According to LDA (VWN), TaF4 in I4/mmm has a calculated energy gap of 0.00 eV.
At the HISS level, Ti3Cu4 in I4/mmm (-1% uniaxial strain along [001]) shows a calculated energy gap of 0.00 eV.
At the vdW-DF-cx level, Sn2Mg2Sr in I4/mmm shows a compression modulus of 42 GPa.
According to RS-DDH, HgPbSSe in P6_3mc (at a pressure of 1 GPa) has a calculated energy gap of 1.05 eV.
At the rVV10 level, MgAt2 in P4_2/nmc shows a compression modulus of 15 GPa.
At the HSE06 level, GaIn4AsSb4 in Imm2 shows a calculated energy gap of 0.18 eV.
According to N12, beta-RbSiH3 has a θD from elastic constants of 214.7 K.
At the HISS level, CdLaMg4 in P4/mmm shows a calculated energy gap of 0.00 eV.
According to r2SCAN+SOC, RuV2TiN2 in Imm2 has a formation enthalpy of -0.86 eV/atom.
At the LDA level, phi-In2Ag (ε_biax = -2% in the (001) plane) shows a DOS within ~0.2 eV of EF of 0.385 states/eV per atom.
According to EAM (force field), PbNi5 in R32 has an average volume per atom of 14.6 A^3/atom.
According to OFR2, MnNb2 in I4/mcm has a DOS within ~0.2 eV of EF of 1.061 states/eV per atom, a spin polarization near the Fermi level of -3.02 % and a largest local spin magnetic moment μ_spin of 1.374 μ_B.
According to LDA, Rh2O3(II)-type In2O3 has a calculated energy gap of 0.89 eV. In the lab, In2O3 (cubic bixbyite, Ia-3) shows a band gap of 2.7 eV (single crystal, photoemission).
At the r2SCAN level, SnPbGe7Si in Cm shows a theoretical density of 5.675 g/cm3, an average nearest-neighbor distance ⟨dNN⟩ of 2.479 Å, a cell length a of 21.60 Å, a lattice parameter b of 4.139 Å, a lattice constant c of 5.864 Å and a lattice parameter β (conventional cell) of 105.7 °.
According to LDA, SnSiO4 in Cmmm (ε_biax = +2% in the (010) plane) has a calculated energy gap of 1.66 eV.
According to v2-sregTM, BSi2P in I-42d (ε_[100] = -1.2%, uniaxial) has a calculated energy gap of 0.33 eV.